Computed values

Al6As5Sb [P3m1] (+0.5% biaxial strain in the (0001) plane) was studied in PBE, where its a-axis lattice constant equals 4.132 angstrom, its unit-cell edge length c equals 20.12 angstrom, its density ρ equals 3.674 g/cc, its mean NN distance equals 2.497 angstrom, its distance from arsenic to the closest atom in its first coordination shell equals 2.481 angstrom and its maximum distance from As to its first-shell neighbors equals 2.514 angstrom. Within PBEsol, ordered Zr2AlSb0.5P0.5 [Pm] (+3% biaxial strain in the (001) plane) is found to have an a-axis lattice constant of 5.597 angstrom, a lattice constant b of 4.002 angstrom, a unit-cell edge length c of 7.027 angstrom, a density ρ of 6.030 g/cc, a mean NN distance of 2.712 angstrom and a distance from phosphorus to the closest atom in its first coordination shell of 2.580 angstrom. TiMoSi4 [Amm2] was studied in r2SCAN, where its a-axis lattice constant equals 3.545 angstrom, its lattice constant b equals 3.466 angstrom, its unit-cell edge length c equals 13.82 angstrom, its density ρ equals 5.011 g/cc and its mean NN distance equals 2.484 angstrom. Within PBEsol, ordered Sn0.5Ge2Si0.5N4 [Pm] (-2.4% uniaxial strain along [100]) is found to have an a-axis lattice constant of 7.867 angstrom, a lattice constant b of 3.115 angstrom, a unit-cell edge length c of 8.173 angstrom, a density ρ of 5.194 g/cc, a mean NN distance of 1.819 angstrom and a distance from germanium to the closest atom in its first coordination shell of 1.806 angstrom. Within PBE, MoGeSi [Cmcm] is found to have an a-axis lattice constant of 4.640 angstrom, a lattice constant b of 8.074 angstrom, a unit-cell edge length c of 4.634 angstrom, a density ρ of 7.524 g/cc, a mean NN distance of 2.643 angstrom and a distance from germanium to the closest atom in its first coordination shell of 2.640 angstrom. Within PBEsol, ordered MgSn0.5Ge0.5N2 [Pc] (+1% biaxial strain in the (001) plane) is found to have an a-axis lattice constant of 5.383 angstrom, a lattice constant b of 5.770 angstrom, a unit-cell edge length c of 8.573 angstrom, a density ρ of 4.735 g/cc, a mean NN distance of 1.948 angstrom and a distance from nitrogen to the closest atom in its first coordination shell of 1.873 angstrom. Mn5CdSe [P4/mmm] (+0.8% biaxial strain in the (001) plane) was studied in PBEsol, where its a-axis lattice constant equals 3.851 angstrom, its unit-cell edge length c equals 6.763 angstrom, its density ρ equals 7.717 g/cc, its mean NN distance equals 2.510 angstrom, its distance from cadmium to the closest atom in its first coordination shell equals 2.701 angstrom and its maximum distance from Cd to its first-shell neighbors equals 2.723 angstrom. Within PBEsol, ordered Sr0.5Ca0.5TiO3 [P4/mmm] is found to have an a-axis lattice constant of 3.867 angstrom, a unit-cell edge length c of 7.730 angstrom, a density ρ of 4.590 g/cc and a mean NN distance of 2.086 angstrom. Within PBEsol, RuO2 [P42/mnm] is found to have an a-axis lattice constant of 4.466 angstrom, a unit-cell edge length c of 3.094 angstrom, a density ρ of 7.160 g/cc, a mean NN distance of 1.933 angstrom, a distance from ruthenium to the closest atom in its first coordination shell of 1.933 angstrom and a maximum distance from Ru to its first-shell neighbors of 1.973 angstrom. As measured, RuO2 (P42/mnm) has a = 4.51, c = 3.11 Å (tetragonal) and a density of 7.05 g/cm³ (tetragonal, 298 K). Sc2GeSiO7 [Cm] (at 12 GPa) was studied in PBE, where its a-axis lattice constant equals 6.376 angstrom, its lattice constant b equals 8.400 angstrom, its unit-cell edge length c equals 4.744 angstrom, its density ρ equals 4.030 g/cc, its mean NN distance equals 1.740 angstrom and its distance from oxygen to the closest atom in its first coordination shell equals 1.598 angstrom. ordered In1.5Ga0.5O3 [R3] (-1% biaxial strain in the (0001) plane) was studied in PBE, where its a-axis lattice constant equals 5.400 angstrom, its unit-cell edge length c equals 14.58 angstrom, its density ρ equals 6.900 g/cc, its mean NN distance equals 2.068 angstrom, its distance from indium to the closest atom in its first coordination shell equals 2.125 angstrom and its maximum distance from In to its first-shell neighbors equals 2.302 angstrom. lead cadmium iodide (PbCdI4) [P3m1] was studied in PBE+D3(BJ), where its a-axis lattice constant equals 4.365 angstrom, its unit-cell edge length c equals 13.95 angstrom, its density ρ equals 5.966 g/cc and its mean NN distance equals 3.120 angstrom. rhombohedral NbKO3 [R3m] (+2% uniaxial strain along [11-20]) was studied in PBEsol, where its a-axis lattice constant equals 5.657 angstrom, its unit-cell edge length c equals 6.927 angstrom, its density ρ equals 4.611 g/cc, its mean NN distance equals 2.067 angstrom, its distance from niobium to the closest atom in its first coordination shell equals 1.881 angstrom and its maximum distance from Nb to its first-shell neighbors equals 2.178 angstrom. Experimentally, unstrained NbKO3 (Amm2) has a density of 4.59 g/cm³ (298 K). barium titanium oxide (BaTi2O5) [C2] was studied in PBEsol, where its a-axis lattice constant equals 16.86 angstrom, its lattice constant b equals 3.913 angstrom, its unit-cell edge length c equals 9.434 angstrom, its density ρ equals 5.144 g/cc, its mean NN distance equals 1.951 angstrom and its angle β between the conventional lattice vectors a and c equals 103.0 degrees. In the lab, it shows a = 16.909, b = 3.937, c = 9.419 Å (single crystal, on the paper's own axes) and a density of 5.2 g/cm³ (monoclinic, single crystal). Pt5HgP [P4/mmm] (+1.2% biaxial strain in the (001) plane) was studied in PBE, where its a-axis lattice constant equals 4.018 angstrom, its unit-cell edge length c equals 7.150 angstrom, its density ρ equals 17.37 g/cc, its mean NN distance equals 2.567 angstrom, its distance from platinum to the closest atom in its first coordination shell equals 2.457 angstrom and its maximum distance from Pt to its first-shell neighbors equals 2.950 angstrom. Within PBE, A15 Cr3Si is found to have an a-axis lattice constant of 4.511 angstrom, a density ρ of 6.661 g/cc and a mean NN distance of 2.322 angstrom. As measured, it has a = 4.555 Å (A15) and a density of 6.45 g/cm³.